[PET-OMAD-S (machine-learned potential)] beryllium titanium silicide BeTiSi (P6_3/mmc): elastic constant C44 = 122.6 GPa, Poisson's ratio (Hill average) = 0.237, longitudinal speed of sound in a polycrystal = 7.811 km/s, transverse speed of sound in a polycrystal = 4.587 km/s, elastic Debye temperature = 656.2 K
[optB86b-vdW] beta-LiAl: elastic constant C44 = 55.12 GPa, Poisson's ratio (Hill average) = 0.213, longitudinal speed of sound in a polycrystal = 7.316 km/s, transverse speed of sound in a polycrystal = 4.418 km/s, elastic Debye temperature = 576.4 K
[PET-OMat-S (machine-learned potential)] titanium molybdenum nitride TiMoN2 (P6_3/mmc): elastic constant C44 = 214.9 GPa, Poisson's ratio (Hill average) = 0.226, longitudinal speed of sound in a polycrystal = 8.924 km/s, transverse speed of sound in a polycrystal = 5.310 km/s, elastic Debye temperature = 816.5 K
[DFT-LDA] ScGaPAs (R3m): elastic constant C44 = 0.23 GPa
[DFT (PBEsol)] ordered In0.5Al0.5As0.5Sb0.5 (P3m1): elastic constant C44 = 20.99 GPa, Poisson's ratio (Hill average) = 0.291, Vickers hardness (empirical estimate) = 3.979 GPa, longitudinal speed of sound in a polycrystal = 4.273 km/s, transverse speed of sound in a polycrystal = 2.319 km/s, elastic Debye temperature = 251.7 K
[DFT (PBEsol)] LiIrAl2 intermetallic (Fm-3m): elastic constant C44 = 112.5 GPa, Poisson's ratio (Hill average) = 0.298, longitudinal speed of sound in a polycrystal = 5.506 km/s, transverse speed of sound in a polycrystal = 2.955 km/s, elastic Debye temperature = 413.0 K
[DFT (PBEsol)] YZnPb intermetallic (F-43m): elastic constant C44 = 11.77 GPa, Poisson's ratio (Hill average) = 0.370, longitudinal speed of sound in a polycrystal = 3.116 km/s, transverse speed of sound in a polycrystal = 1.414 km/s, elastic Debye temperature = 163.5 K
[DFT (PBEsol)] ordered Si0.5Ge0.5 (P-3m1): elastic constant C44 = 42.40 GPa, Poisson's ratio (Hill average) = 0.232, Vickers hardness (empirical estimate) = 7.946 GPa, longitudinal speed of sound in a polycrystal = 6.197 km/s, transverse speed of sound in a polycrystal = 3.660 km/s, elastic Debye temperature = 435.6 K
[rVV10] Tc (Fm-3m): elastic constant C44 = 162.4 GPa, Drude plasma energy (mean over directions) = 10.04 eV, resistivity times mean free path, ρλ (mean over directions) = 3.603 10⁻¹⁶ Ω m², Poisson's ratio (Hill average) = 0.301, longitudinal speed of sound in a polycrystal = 6.490 km/s, transverse speed of sound in a polycrystal = 3.466 km/s [observed: Tc (hcp, P63/mmc): Poisson's ratio 0.316 (polycrystal, 78 K), longitudinal speed of sound 6220 m/s (polycrystal, 298 K), transverse speed of sound 3270 m/s, or 3.27 km/s (polycrystal, 298 K)]
[DFT (PBEsol)] SrGaSiH (P3m1), -1% biaxial strain in the (0001) plane: elastic constant C44 = 44.95 GPa, energy relative to the unstrained cell = 2.024 meV/atom, Poisson's ratio (Hill average) = 0.190, longitudinal speed of sound in a polycrystal = 5.283 km/s, transverse speed of sound in a polycrystal = 3.267 km/s, elastic Debye temperature = 410.7 K
[PET-OMAD-S (machine-learned potential)] GaBP2 (P3m1): elastic constant C44 = 60.75 GPa, Poisson's ratio (Hill average) = 0.240, Vickers hardness (empirical estimate) = 10.12 GPa, longitudinal speed of sound in a polycrystal = 7.167 km/s, transverse speed of sound in a polycrystal = 4.191 km/s, elastic Debye temperature = 554.9 K
[DFT-LDA] Al2NP (R3m): elastic constant C44 = 49.98 GPa, Poisson's ratio (Hill average) = 0.296, Vickers hardness (empirical estimate) = 8.400 GPa, longitudinal speed of sound in a polycrystal = 8.291 km/s, transverse speed of sound in a polycrystal = 4.459 km/s, elastic Debye temperature = 605.3 K
[DFT (PBEsol)] rock-salt CsF (Fm-3m), at 1 GPa: elastic constant C44 = 7.12 GPa, Poisson's ratio (Hill average) = 0.334, longitudinal speed of sound in a polycrystal = 3.073 km/s, transverse speed of sound in a polycrystal = 1.533 km/s, elastic Debye temperature = 173.9 K [observed: CsF (Fm-3m) at ambient pressure: Debye temperature 245 K (from measurements near half the Debye temperature); CsF (NaCl structure, Fm-3m) at ambient pressure: Poisson's ratio 0.323 (polycrystal, 298 K, Voigt-Reuss-Hill average of single-crystal constants, from single-crystal elastic constants); CsF (rocksalt, Fm-3m) at ambient pressure: C44 7.58 GPa]
[DFT (PBEsol)] BaAlSiH (P3m1): elastic constant C44 = 44.75 GPa, highest zone-centre vibration of the computed cell = 1234 cm⁻¹, Poisson's ratio (Hill average) = 0.193, longitudinal speed of sound in a polycrystal = 5.242 km/s, transverse speed of sound in a polycrystal = 3.235 km/s, elastic Debye temperature = 389.4 K
[DFT (PBEsol)] In2PSb (P-4m2): elastic constant C44 = 30.81 GPa, Poisson's ratio (Hill average) = 0.298, Vickers hardness (empirical estimate) = 3.682 GPa, longitudinal speed of sound in a polycrystal = 3.989 km/s, transverse speed of sound in a polycrystal = 2.139 km/s, elastic Debye temperature = 229.4 K
[DFT (PBEsol)] MgGeN2 (P3m1), +1.5% biaxial strain in the (0001) plane: elastic constant C44 = 57.37 GPa, energy relative to the unstrained cell = 5.014 meV/atom, mean in-plane stress, positive in tension = 4.402 GPa, Poisson's ratio (Hill average) = 0.266, longitudinal speed of sound in a polycrystal = 7.142 km/s, transverse speed of sound in a polycrystal = 4.032 km/s
[PET-OMAD-S (machine-learned potential)] tetragonal BaMoO4: elastic constant C44 = 26.42 GPa, Poisson's ratio (Hill average) = 0.323, longitudinal speed of sound in a polycrystal = 4.281 km/s, transverse speed of sound in a polycrystal = 2.188 km/s, elastic Debye temperature = 286.9 K [observed: Debye temperature 295 K (calorimetric, relaxation calorimetry at very low temperatures)]
[PET-OMAD-S (machine-learned potential)] tin nitride SnN3 (R-3m): elastic constant C44 = 38.66 GPa, Poisson's ratio (Hill average) = 0.325, longitudinal speed of sound in a polycrystal = 4.928 km/s, transverse speed of sound in a polycrystal = 2.511 km/s, elastic Debye temperature = 379.9 K
[MACE-MPA-0 (machine-learned potential)] titanium vanadium carbide TiVC2 (P4/mmm): elastic constant C44 = 156.7 GPa, Poisson's ratio (Hill average) = 0.242, longitudinal speed of sound in a polycrystal = 10.34 km/s, transverse speed of sound in a polycrystal = 6.028 km/s, elastic Debye temperature = 940.5 K
[DFT-LDA] rubidium oxide RbO2 (I4/mmm): elastic constant C44 = -1.86 GPa
[DFT (PBEsol)] B2 TiRu (Pm-3m): elastic constant C44 = 92.96 GPa, Drude plasma energy (mean over directions) = 4.965 eV, resistivity times mean free path, ρλ (mean over directions) = 14.54 10⁻¹⁶ Ω m², Poisson's ratio (Hill average) = 0.287, longitudinal speed of sound in a polycrystal = 6.669 km/s, transverse speed of sound in a polycrystal = 3.645 km/s
[DFT (PBEsol)] alpha-CuInSe2: elastic constant C44 = 31.97 GPa, Poisson's ratio (Hill average) = 0.340, longitudinal speed of sound in a polycrystal = 4.008 km/s, transverse speed of sound in a polycrystal = 1.972 km/s, elastic Debye temperature = 228.1 K [observed: Poisson's ratio 0.35 (polycrystal, 295 K, from pulse-echo speeds of sound), longitudinal speed of sound 3.77 km/s (diamond-like, literature experiment), transverse speed of sound 1.982 km/s (polycrystal, 295 K, ultrasonic pulse-echo), Debye temperature 218 K (chalcopyrite)]
[PET-OMat-S (machine-learned potential)] ordered Zr0.5Hf0.5C (P4/mmm), on the lattice of ZrTaC2: elastic constant C44 = 160.7 GPa, Poisson's ratio (Hill average) = 0.228, longitudinal speed of sound in a polycrystal = 7.280 km/s, transverse speed of sound in a polycrystal = 4.319 km/s, elastic Debye temperature = 621.6 K
[MACE-MPA-0 (machine-learned potential)] MoCo2Ag intermetallic (P4/mmm): elastic constant C44 = 102.8 GPa, Poisson's ratio (Hill average) = 0.326, longitudinal speed of sound in a polycrystal = 5.254 km/s, transverse speed of sound in a polycrystal = 2.671 km/s, elastic Debye temperature = 374.2 K